Q: What does DFT-r2SCAN give for the (001) face of Ta5NbMo6 in Immm (thickness t = 20.3 Å)?
A: The E_surf is 2.90 J m⁻².

Q: What does DFT-PBEsol give for a (11-20) thin film of HfN (~8 Å thick, outermost Hf replaced by Ti)?
A: The electronic DOS in a window of about ±0.2 eV centered on the Fermi energy is 0.407 states/eV per atom.

Task: estimate the DFT-HSE06 result for the (100) face of Ag2GeS3 in Imm2 (thickness t = 3.8 Å).
Answer: calculated minimum direct band gap 2.919 eV
In the lab, bulk Ag2GeS3 (Cmc21) shows a smallest direct gap of 2.13 eV (powder, UV-vis diffuse reflectance).

Q: What does rev-vdW-DF2 give for Cs substituting for Ba in BaSi2 in P4332 (1 in 16)?
A: The calculated energy gap between occupied and unoccupied states is 0.000 eV.